{"formula": "SiGe₃O₈", "sg": "No. 5", "xc": "DFT-r2SCAN", "mean electron effective mass [electron masses]": 0.50}
{"formula": "PbCdSSe", "sg": "No. 160", "xc": "SevenNet-l3i5 (machine-learned potential)", "lowest optical phonon at the zone centre (negative if imaginary) [cm⁻¹]": 48.14}
{"formula": "SnGe", "sg": "No. 194", "xc": "DFT-PBE", "volume [Å³ per atom]": 25}
{"formula": "matlockite-type BaFCl", "case": "at 4.5 GPa", "xc": "DFT-PBE", "hole mass (harmonic mean over directions) [m_e]": 1.423}
{"formula": "Zn5S2SeTe2", "sg": "C2221", "xc": "Stillinger-Weber (force field)", "volume [Å³ per atom]": 24}
{"formula": "rhombohedral perovskite KNbO₃", "case": "at 2 GPa", "xc": "GW (G0W0@PBE)", "theoretical smallest direct gap [eV]": 4.168}
{"formula": "VSSe", "case": "free-standing 2D crystal", "xc": "HSEsol", "net magnetic moment [μB per atom]": 0.3}
{"formula": "Sr₂HfTiO₆", "sg": "No. 87", "case": "+2% uniaxial strain along [110], other dimensions held", "xc": "DFT-PBE", "mean distance to the nearest neighbour [Å]": 2.134, "shortest distance from Hf to its first shell of neighbours [Å]": 2.078, "longest distance from Hf to its first shell of neighbours [Å]": 2.106}
{"formula": "L12 Pt3Mn", "sg": "Pm-3m", "case": "no spin", "xc": "DFT-PBE", "density of states within about 0.4 eV of the Fermi level [states/eV per atom]": 1.981, "energy relative to the ferromagnetic start [meV per Mn atom]": 1446}
{"formula": "15R-SiC", "sg": "No. 160", "case": "+0.75% biaxial strain in the (0001) plane", "xc": "GFN1-xTB (tight binding)", "mean electron effective mass [electron masses]": 0.56, "observed": "unstrained SiC (15R, R3m): electron mass 1 m_e"}
{"formula": "SiPd", "sg": "No. 119", "xc": "DFT-PBEsol", "density of states within about 0.2 eV of the Fermi level [states/eV per atom]": 0.532, "mean Fermi velocity [10⁵ m/s]": 6.877}
{"formula": "hexagonal WC", "case": "on the lattice of WN", "xc": "DFT-PBEsol", "density of states within about 0.2 eV of the Fermi level [states/eV per atom]": 0.131, "shear modulus (Hill average) [GPa]": 315.9, "Young's modulus (Hill average) [GPa]": 766.9, "elastic constant C11 [GPa]": 827.2, "elastic constant C12 [GPa]": 285.1, "elastic constant C13 [GPa]": 205.4, "observed": "unstrained WC (P-6m2): shear modulus 265 GPa, C11 720 GPa (single crystal, ultrasonic pulse-echo), C12 254 GPa (single crystal), C13 267 GPa (single crystal); unstrained WC (simple hexagonal, P-6m2): Young's modulus 696 GPa"}
{"formula": "Sr₂ScTaO₆", "sg": "No. 123", "xc": "MACE-MPA-0 (machine-learned potential)", "volume [Å³ per atom]": 14}
{"formula": "rhombohedral LaGaO3", "sg": "R-3c", "case": "-1.5% biaxial strain in the (0001) plane", "xc": "DFT-PBEsol", "volume [Å³ per atom]": 11, "observed": "unstrained LaGaO3 (R-3c): volume 11.91 Å³/atom (diffraction)"}
{"formula": "BaHgOSe", "sg": "Pm", "xc": "PBE+D3(BJ)", "remark": "doubtful: it includes the strain energy of another functional's geometry", "formation energy [eV per atom]": -1.3}
{"formula": "WCrO₆", "sg": "No. 85", "xc": "DFT-PBE", "formation energy [eV per atom]": -1.8}